{"formula": "GeNiOS", "sg": "P4/nmm", "xc": "r2SCAN+rVV10", "enthalpy of formation [eV/atom]": -0.61}
{"formula": "Al₄Cu₃Rh", "sg": "P4/mmm", "xc": "optB88-vdW", "remark": "doubtful: it includes the strain energy of another functional's geometry", "enthalpy of formation [eV/atom]": -0.38}
{"formula": "Pb2AuO2I", "sg": "R-3m", "xc": "AM05", "remark": "doubtful: it includes the strain energy of another functional's geometry", "enthalpy of formation [eV/atom]": -0.66}
{"formula": "As₂CdFr₂Zn", "sg": "P6̄m2", "xc": "PBEsol+SOC", "remark": "doubtful: it includes the strain energy of another functional's geometry", "enthalpy of formation [eV/atom]": -0.32}
{"formula": "Cu₃Ti₂", "sg": "P4/nmm", "xc": "MS-PBEl", "remark": "doubtful: it includes the strain energy of another functional's geometry", "enthalpy of formation [eV/atom]": -0.16, "lab value": "formation enthalpy = -46.8 kJ/mol (calorimetry)"}
{"formula": "Ga₄SSe₃Te₂", "sg": "R3m", "xc": "r2SCAN+D3(BJ)", "enthalpy of formation [eV/atom]": -0.42}
{"formula": "LiTiSn2O6", "sg": "I4/m", "xc": "HSE06 hybrid DFT", "remark": "doubtful: it includes the strain energy of another functional's geometry", "enthalpy of formation [eV/atom]": -1.69}
{"formula": "CoPd₂Ti", "sg": "P4/mmm", "xc": "MS2", "enthalpy of formation [eV/atom]": -0.52}
{"formula": "AgAuB2S4", "sg": "I-4", "xc": "HSE06 hybrid DFT", "enthalpy of formation [eV/atom]": -0.22}
{"formula": "BaMnSb₂", "sg": "P4/nmm", "xc": "PET-OMat-S (machine-learned potential)", "enthalpy of formation [eV/atom]": -0.46}
{"formula": "Mg₂NbO₃", "sg": "C2/m", "xc": "vdW-DF-C09", "remark": "doubtful: it includes the strain energy of another functional's geometry", "enthalpy of formation [eV/atom]": -2.40}
{"formula": "BaIn2O4", "sg": "R-3m", "xc": "r2SCAN+D4", "enthalpy of formation [eV/atom]": -2.10}
{"formula": "Cd₂HgMgS₄", "sg": "P3m1", "xc": "PBEsol+D3", "enthalpy of formation [eV/atom]": -0.82}
{"formula": "Nb₅P₆Ta", "sg": "Amm2", "xc": "GGA-PBEsol", "enthalpy of formation [eV/atom]": -1.08}
{"formula": "O₈SnSr₆", "sg": "Fm3̄m", "xc": "r2SCAN meta-GGA", "enthalpy of formation [eV/atom]": -2.83}
{"formula": "C₂HfZr₂", "sg": "P3m1", "xc": "r2SCAN-L", "remark": "doubtful: it includes the strain energy of another functional's geometry", "enthalpy of formation [eV/atom]": -0.82}
{"formula": "CaF₆Sn", "sg": "Fm3̄m", "xc": "r2SCAN meta-GGA", "enthalpy of formation [eV/atom]": -3.32}
{"formula": "GeHf", "sg": "P6₃/mmc", "xc": "HSE06 hybrid DFT", "remark": "doubtful: it includes the strain energy of another functional's geometry", "enthalpy of formation [eV/atom]": -0.57}
{"formula": "Cu3Pt9Al4", "sg": "Amm2", "xc": "r2SCAN meta-GGA", "enthalpy of formation [eV/atom]": -0.71}
{"formula": "Nb2CSb MAX phase", "sg": "P63/mmc", "xc": "OFR2", "enthalpy of formation [eV/atom]": -0.51}
{"formula": "AuPdSb₂", "sg": "P3̄m1", "xc": "GGA-PBEsol", "enthalpy of formation [eV/atom]": -0.28}
{"formula": "La₂Pd", "sg": "Pnma", "xc": "GGA-PBEsol", "enthalpy of formation [eV/atom]": -0.50}
{"formula": "LiMgPbPt", "sg": "F4̄3m", "xc": "RPA@r2SCAN", "enthalpy of formation [eV/atom]": -0.51}
{"formula": "GaU", "sg": "Cmmm", "case": "starting from the Cmcm structure", "xc": "r2SCAN meta-GGA", "remark": "doubtful", "enthalpy of formation [eV/atom]": -0.02}
{"formula": "Au₇PdPt", "sg": "P3̄1m", "xc": "MS2", "remark": "doubtful: it includes the strain energy of another functional's geometry", "enthalpy of formation [eV/atom]": -0.01}
{"formula": "Cd3SiO", "sg": "Imma", "xc": "DFT-LDA", "remark": "doubtful: it includes the strain energy of another functional's geometry", "enthalpy of formation [eV/atom]": -0.18}
{"formula": "HKSe", "sg": "Cc", "xc": "PET-OMAD-S (machine-learned potential)", "enthalpy of formation [eV/atom]": -0.64, "lab value": "HKSe (R-3m): formation enthalpy = -35.9 kcal/mol (298 K)"}
{"formula": "Na2H4BO4Cl", "sg": "P4/nmm", "xc": "AM05", "remark": "doubtful: it includes the strain energy of another functional's geometry", "enthalpy of formation [eV/atom]": -1.68}
{"formula": "Ba2MnNbO6", "sg": "Fm-3m", "case": "spins ferromagnetic", "xc": "GGA-PBEsol", "enthalpy of formation [eV/atom]": -2.75}
{"formula": "Ag₅Al", "sg": "Cmmm", "xc": "HSE06 hybrid DFT", "enthalpy of formation [eV/atom]": -0.03}
{"formula": "CdS₄Sn₄Te", "sg": "I4/m", "xc": "SG4", "enthalpy of formation [eV/atom]": -0.38}
{"formula": "AsIn₃Te₄Zn", "sg": "P1", "case": "P1 configuration, 44% heteroatomic pairs", "xc": "r2SCAN meta-GGA", "enthalpy of formation [eV/atom]": -0.47}